Computed values

Ag₂BaSe₄Si [I-42m, tetragonal], +0.5% isotropic strain within the (001) plane / r2SCAN / energy relative to the unstrained cell 0.329 meV/atom / mean in-plane stress, positive in tension 0.402 GPa
C15 TaV₂ [Fd-3m, cubic] / LDA / volume 14.2 Å³/atom; vs measured: volume = 15.29 Å³/atom (diffraction)
Al3N2Sb [P3m1] / LDA (remark: doubtful) / density of states within about 0.4 eV of the Fermi level 0.200 states/eV per atom
Al₅AsN₂P₂ [R3m, rhombohedral], -3% uniaxial deformation along [1-100] / HSE03 / computed band gap 0.00 eV
Al₃GeSr₂ [Pmm2, orthorhombic] / HSE06 (remark: without LO-TO splitting) / top optical phonon 413 cm-1
AlCo₂Si₂ [P-3m1, trigonal], +3% isotropic strain within the (0001) plane / PET-OMat-S (machine-learned potential) (remark: without LO-TO splitting) / top optical phonon 438 cm-1
Cd₂MgS₃ [P3m1, trigonal] / HLE16 / mean electronic relative permittivity 3.924 / long-wavelength refractive index (mean over directions) 1.981
orthorhombic ruthenium diboride, +0.5% isotropic strain within the (100) plane / MACE-MPA-0 (machine-learned potential) (remark: without LO-TO splitting) / top optical phonon 677 cm-1
Pb₃S₅SeSn₃ [Cm, monoclinic], +1.5% (100) biaxial strain, out-of-plane dimension fixed / MACE-MPA-0 (machine-learned potential) / lowest optical phonon at the zone centre (negative if imaginary) 34.63 cm⁻¹
Ba₃CaO₄ [Pm-3m, cubic] / DSH / computed band gap 4.71 eV
Co₂GeNiSi₂ [P4mm, tetragonal], with the lattice vectors of RuCo₂GeSi₂ / PBEsol+DMFT / largest lasting moment of a d shell in the paramagnet 0.287 μB / largest instantaneous moment of a d shell 1.370 μB / mass enhancement of the quasiparticles 1.383
Br₆LuRb₃ [R-3, rhombohedral] / SevenNet-0 (machine-learned potential) / shear modulus (Hill average) 3.22 GPa / Young's modulus (Hill average) 8.91 GPa / elastic constant C11 18.21 GPa / elastic constant C12 10.83 GPa / elastic constant C13 7.81 GPa / elastic constant C33 23.24 GPa
ScTa₅ [Cmmm, orthorhombic] / PBEsol / bulk modulus 164 GPa
SnSi4C [Imm2] / vdW-DF3-opt1 / density of states within about 0.2 eV of the Fermi level 0.247 states/eV per atom
Mo4Al3Pt [Cmm2] / PBEsol / volume 15.0 Å³/atom
AlCl₆Cs₂Na [Fm-3m, cubic] / r2SCAN / mean lattice thermal conductivity at 300 K 0.925 W/(m K) / mean lattice thermal conductivity at 300 K with a single isotope of each element 0.927 W/(m K)
TaNb3AsBi3 [Pmm2] / r2SCAN / longest distance from Ta to its first shell of neighbours 2.854 Å
FrLi₃S₂ [P-3m1, trigonal], -1% isotropic strain within the (10-10) plane / r2SCAN / computed smallest direct gap 3.163 eV
HfPd5Zn [P4/mmm], on the lattice of NbPd5Zn / PBEsol / resistivity from phonons at 300 K (in the basal plane) 10.40 μΩ cm / resistivity from phonons at 300 K (along c) 12.87 μΩ cm / electron-phonon coupling constant λ 0.212 / electrons' mean free path at 300 K 14.93 nm
CrAs₂ (chromium diarsenide) [P6₃/mmc, hexagonal] / HSE06 / energy of formation 0.31 eV/atom
PtTaZn₂ [P4mm, tetragonal] / PET-OMat-S (machine-learned potential) / bulk modulus 140 GPa
Y2W2Se9 [P-1] / PET-OMAD-S (machine-learned potential) (remark: without LO-TO splitting) / top optical phonon 301 cm-1
Ga6AlAs7 [I-4m2] / AM05 (remark: doubtful: it includes the strain energy of another functional's geometry) / energy of formation -0.34 eV/atom
AlInO₆Sc₂ [P2₁/c, monoclinic] / SevenNet-0+D3(BJ) (machine-learned potential) / shear modulus (Hill average) 82.80 GPa / Young's modulus (Hill average) 214.8 GPa / highest zone-centre vibration of the computed cell 690.6 cm⁻¹ / Poisson's ratio (Hill average) 0.297 / longitudinal speed of sound in a polycrystal 7.495 km/s / transverse speed of sound in a polycrystal 4.028 km/s
Be3Cd2STe4 [Cm] / PBEsol / hole mass (harmonic mean over directions) 0.361 m_e / shear modulus (Hill average) 26.40 GPa / Young's modulus (Hill average) 68.02 GPa / highest zone-centre vibration of the computed cell 521.3 cm⁻¹ / energy of mixing from Be5STe4 and Cd5STe4 in the Imm2 structure 52.68 meV/atom / Poisson's ratio (Hill average) 0.288
AlCuZr [P-6m2, hexagonal] / rev-vdW-DF2 / volume 16.8 Å³/atom
Pt2MgGa [P4/mmm] / HSE06 / volume 15.1 Å³/atom
Ge₃O₂Se₄ [P1, triclinic] / PBEsol (remark: without LO-TO splitting) / top optical phonon 752 cm-1
NbCuNi6 [Cmmm], -1% biaxial strain in the (001) plane / MN15-L / density of states within about 0.2 eV of the Fermi level 0.945 states/eV per atom
CaCdSeTe₂Zn [C2, monoclinic] / AK13 / computed band gap 2.43 eV
Pb₃STe₄Zn₂ [Cm, monoclinic] / PBEsol (remark: without LO-TO splitting) / top optical phonon 288 cm-1
Ba2RuTlO6 [Fm-3m] / r2SCAN (remark: not the ground state) / volume 14.5 Å³/atom